Computed values

Compound; Symmetry; Case; expt.; Theory; Remark; Result
zinc-blende CdTe; No. 216; -; volume 34.01 Å³/atom (diffraction); DFT-LDA; -; atomic volume 32.6 A^3/atom
Ti2CIn; P63/mmc; -; -; r2SCAN meta-GGA; -; atomic volume 15.0 A^3/atom
gamma TiAl; -; uniaxially strained by -2.4% along [110], zero transverse strain; unstrained TiAl (phase not stated): band gap 0 eV (metallic, no gap); DFT (PBE); -; calculated bandgap 0.00 eV
In3BP4; P-43m; -; -; GFN1-xTB (tight binding); -; "vL (polycrystal) 5.112 km/s; polycrystalline transverse sound velocity 2.504 km/s; Debye temperature ΘD from the average sound velocity 297.2 K"
HfMoC; R3m; -; -; DFT (PBEsol); -; atomic volume 13.9 A^3/atom
cubic LiGa2Ge; No. 225; -; -; DFT (PBE); -; atomic volume 18.5 A^3/atom
tetragonal LiBGeSe4; No. 82; -; -; PET-OMat-S+D3(BJ) (machine-learned potential); -; "lowest optical-branch frequency at the BZ center (negative for an imaginary mode) 71.44 1/cm; isotropic average of the lattice thermal conductivity tensor at 300 K 4.490 W/m·K; κL perpendicular to c at 300 K 4.114 W/m·K; c-axis κ_lat at 300 K 5.242 W/m·K; average lattice thermal conductivity of the isotopically pure crystal at 300 K 4.605 W/m·K"
ZB GaAs; -; biaxially strained by -4.5% in the (111) plane; -; DFT (PBEsol); doubtful; lattice strain Δd/d0 of the (111) planes 2.229 %
tetragonal Cd2BeSeTe2; No. 119; -; -; PET-OMat-S (machine-learned potential); -; bulk modulus 44 GPa
cubic NaAg2; No. 227; -; -; DFT (PBEsol); -; "DOS near EF (about ±0.2 eV) 0.275 states/eV per atom; orientationally averaged unscreened plasma frequency 6.028 eV; product of resistivity and electron mean free path, averaged over directions 13.78 10⁻¹⁶ Ω m²"
CuAu-ordered GaAlN2; P-4m2; +0.8% biaxial strain in the (001) plane; -; LAK; -; me* 0.27 m_e
NaCl-type AgCl; -; -; volume 21.33 Å³/atom (diffraction); DFT (PBEsol); -; atomic volume 20.2 A^3/atom
ZrPtGe; F-43m; -; -; MACE-MPA-0 (machine-learned potential); -; "vL (polycrystal) 4.878 km/s; polycrystalline transverse sound velocity 2.357 km/s; Debye temperature ΘD from the average sound velocity 291.4 K"
rhombohedral KO3Br; No. 160; biaxially strained by +3.6% in the (0001) plane; unstrained KO3Br (R3m): volume 16.95 Å³/atom (diffraction); r2SCAN meta-GGA; -; atomic volume 17.2 A^3/atom
rhombohedral V2MoB6; No. 166; -; -; DFT (PBEsol); -; "polycrystalline transverse sound velocity 6.034 km/s; Debye temperature ΘD from the average sound velocity 991.8 K"
tetragonal B3N2As; No. 119; uniaxially strained by -3% along [100]; -; GFN1-xTB (tight binding); -; calculated bandgap 2.50 eV
tetragonal NiAgRu2; No. 123; -; -; PET-OMat-S (machine-learned potential); -; lowest optical-branch frequency at the BZ center (negative for an imaginary mode) 66.89 1/cm
antiperovskite MgCNi3; -; -; plasma energy 2.11 eV (polycrystal, 300 K, Drude-Lorentz fit to infrared conductivity); r2SCAN meta-GGA; -; "DOS near EF (about ±0.2 eV) 0.839 states/eV per atom; orientationally averaged unscreened plasma frequency 3.454 eV; product of resistivity and electron mean free path, averaged over directions 11.13 10⁻¹⁶ Ω m²"
tetragonal TiWRuAg; No. 99; -; -; r2SCAN meta-GGA; -; "DOS near EF (about ±0.2 eV) 0.507 states/eV per atom; mean Fermi speed 3.646 10⁵ m/s; orientationally averaged unscreened plasma frequency 3.587 eV; basal-plane Drude plasma energy ħω_p 4.129 eV; c-axis Drude plasma frequency 2.123 eV; product of resistivity and electron mean free path, averaged over directions 15.93 10⁻¹⁶ Ω m²"
cubic Ca3GeN; No. 221; -; -; r2SCAN meta-GGA; -; heat of formation -0.86 eV/atom
CaC2-type YC2; -; uniaxially strained by -1% along [001]; -; r2SCAN meta-GGA; -; "DOS near EF (about ±0.2 eV) 0.241 states/eV per atom; mean Fermi speed 9.725 10⁵ m/s; orientationally averaged unscreened plasma frequency 7.007 eV; basal-plane Drude plasma energy ħω_p 6.426 eV; c-axis Drude plasma frequency 8.043 eV; product of resistivity and electron mean free path, averaged over directions 10.62 10⁻¹⁶ Ω m²"
CuAu-type NaBi; -; -; Debye temperature 140 K (tetragonal, calorimetric, low-temperature heat capacity); PET-OMAD-S (machine-learned potential); -; "elastic stiffness c44 11.39 GPa; Poisson's ratio from the Hill-averaged bulk and shear moduli 0.285; vL (polycrystal) 2.691 km/s; polycrystalline transverse sound velocity 1.475 km/s; Debye temperature ΘD from the average sound velocity 161.7 K"
tetragonal RuCuAl; No. 107; -; -; DFT (PBEsol); -; lowest optical-branch frequency at the BZ center (negative for an imaginary mode) 189.1 1/cm
KInSe2; I4/mcm; -; -; DFT-LDA; -; heat of formation -0.91 eV/atom